Computed values

Sr$_3$VN$_3$ [Cmcm, No. 63]; r2SCAN; formation energy -1.13 eV atom⁻¹
As$_4$Se$_2$S$_3$ [C2/c, No. 15], -1.2% axial strain in the [100] direction; PET-MAD-S 1.6+D3(BJ) (machine-learned potential); mean atomic volume 25.4 Å^3/atom
Ag$_4$SiGeS$_6$ [Cm, No. 8], at 4 gigapascals; r2SCAN; mean atomic volume 20.2 Å^3/atom
ThSi2-type BaGe$_2$ [I4$_1$/amd, No. 141]; SCAN; DOS within ~0.2 eV of E$_F$ 0.359 states/eV per atom
ordered ZnP$_{0.5}$Sb$_{1.5}$ [Cmc2$_1$, No. 36]; r2SCAN; mean atomic volume 27.4 Å^3/atom
Sc$_4$Sb$_2$PS [P4/mmm, No. 123]; PET-OMAD-S (machine-learned potential); wavenumber of the lowest-lying optical phonon at the Brillouin zone centre (negative if imaginary) 65.51 1/cm
CsCdN3O6 [R3]; PBEsol; cell length a 7.713 Å; lattice constant c 9.369 Å; theoretical density 3.956 g/cc; mean nearest-neighbour distance 1.532 Å [measured: a = 7.72 Å (powder X-ray diffraction)]
Al$_7$P$_2$As$_3$Bi$_2$ [R3m, No. 160], biaxially strained by -0.8% in the (0001) plane; PBEsol; theoretical band gap 0.00 eV